Compound	Symmetry	Theory	Formation enthalpy [eV per atom]	observed
CaWO4	I41/a	PBE+D3	-2.7	formation enthalpy -1645.2 kJ/mol (single crystal, 298 K)
CeRu4P12	Im-3	RPBE	-0.7	-
orthorhombic AgNbO3	Pbcm	optB88-vdW	-2.1	-
cubic AlP	-	PBEsol	-0.6	formation enthalpy -39.8 kcal/mol, or -0.863 eV/atom (298 K)
karrooite (MgTi2O5)	Cmcm	r2SCAN+D4	-3.3	formation enthalpy -2509 kJ/mol (298 K, NIST-JANAF thermochemical tables)
Hg2SO4	P2/c	HSE06+D3	-1.0	formation enthalpy -741.99 kJ/mol (298 K)
α-SnSe	-	LDA	-0.4	formation enthalpy -88.7 kJ/mol (298.15 K)
tetragonal SrC2	-	r2SCAN-L	-0.2	formation enthalpy -84.5 kJ/mol (tetragonal, 298 K)